DFT results

- CdTe (cadmium telluride) (space group No. 181): MACE-MPA-0 (machine-learned potential) volume 32 Å³ per atom [measured: CdTe (F-43m): volume 34.01 Å³/atom (diffraction)]
- W₄S₃Se₅ (space group No. 156), (0001) biaxial strain, ε = -2%: GFN1-xTB (tight binding) volume 17 Å³ per atom
- NbTaAsP (space group No. 44), (010) biaxial strain, ε = -2.4%: GGA-PBE volume 16 Å³ per atom
- wurtzite BN, uniaxial [0001] strain of +1%: SevenNet-l3i5 (machine-learned potential) volume 6 Å³ per atom [measured: unstrained BN (F-43m): volume 5.91 Å³/atom (diffraction)]
- MgHgCl₄ (magnesium mercury chloride) (space group No. 115): PBE+D3 volume 27 Å³ per atom
- Ag₂SeP (space group No. 166), under 7.5 GPa: GGA-PBEsol volume 17 Å³ per atom
- Mg₂Cd intermetallic (space group No. 225): PET-OMAD-S (machine-learned potential) volume 25 Å³ per atom
- AlNaNBr (space group No. 160): GGA-PBEsol volume 23 Å³ per atom
- FeNiB2 (space group Pmn21), -0.75% uniaxial strain along [100]: CHGNet 0.3.0 (machine-learned potential) volume 8 Å³ per atom
- FeCoNi (space group P3m1), +3% uniaxial strain along [0001]: GGA-PBEsol volume 11 Å³ per atom
- In₂GaN₃ (indium gallium nitride) (space group No. 44): GGA-PBE volume 15 Å³ per atom
- PtWSe₂Te₂ (space group No. 10): rev-vdW-DF2 volume 24 Å³ per atom
- TiMoS₄ (titanium molybdenum sulfide) (space group No. 187): r2SCAN+D3(BJ) volume 18 Å³ per atom
- Ni₄Si₃Ge (space group No. 6), uniaxial [100] strain of +1%: GGA-PBEsol volume 12 Å³ per atom
- MgLa₂O₄ (magnesium lanthanum oxide) (space group No. 139): r2SCAN+rVV10 volume 13 Å³ per atom
- MgCdZnO₃ (magnesium cadmium zinc oxide) (space group No. 8), under 8 GPa: GGA-PBEsol volume 12 Å³ per atom